DFT results

formula & symmetry & system & lab value & functional & remark & E_vac − E_VBM [eV] \\
\hline
Cs2TlVF6 & - & (110) film, about 13 Å thick, with H for the outermost F & - & r2SCAN & doubtful: the cell isn't fully relaxed & 3.53 \\
MoWS₄ & - & 2D sheet & - & HSE06 & - & 6.29 \\
PbZnF₆(101̄0) slab & R3̄ & 7.6 Å film & - & sX-LDA & - & 10.57 \\
Zn₂CdMg₂S₅(100) slab & I4̄m2 & 5.9 Å film & - & AM05 & - & 5.63 \\
Zr₂S₃Se & C2/m & 2D sheet, 1 layer & ZrS1.5Se0.5 (alloy, P-3m1): ionisation energy = 6.74 eV ((001) face, photoemission threshold) & r2SCAN+D3(BJ) & - & 6.44 \\
In₂Cs₂As₂O(010) slab & C2/m & 4.3 Å film & - & HSE06 & - & 2.89 \\
NiSrH₆(112̄0) slab & R3̄m & 9.3 Å film & - & HSEsol+SOC & - & 6.23 \\
Ruddlesden-Popper ZrBa₂O₄(100) slab & I4/mmm & 6.3 Å film & - & r2SCAN+D3(BJ)-ATM & - & 3.73 \\